First-principles data

| compound | symmetry | case | method | remark | result | experiment |
|---|---|---|---|---|---|---|
| Ca3Cu4In2 | C2/m | - | PET-OMAD-S (machine-learned potential) | - | formation energy -0.19 eV per atom | - |
| MgCdHfO4 | Imma | on the lattice of MgZnHfO4 | GW (G0W0@r2SCAN) | - | theoretical band gap 5.01 eV | - |
| ScAl3C3 | P63/mmc | - | r2SCAN+rVV10 | - | volume 11.5 Å³ per atom | volume = 11.68 Å³/atom (diffraction) |
| AlCl3 (aluminium trichloride) | P21/c | at 8 GPa | HSE06+D3(BJ) | - | electron effective mass 0.71 electron masses | - |
| CSe2 (carbon diselenide) | Pbcn | at 6 GPa | HISS | doubtful | hole mass (harmonic mean over directions) 0.360 m_e | - |
| Ni12AlSb3 | P4/mmm | - | r2SCAN+rVV10 | - | density of states within about 0.4 eV of the Fermi level 0.659 states/eV per atom | - |
| WIrNi4 | F-43m | -1.5% biaxial strain in the (001) plane | DFT-PBEsol | - | volume 11.3 Å³ per atom | - |
| Cu2CdSnSe3Te | Aem2 | - | AM05 | doubtful: it includes the strain energy of another functional's geometry | energy relative to the Cm order 0.884 meV/atom | - |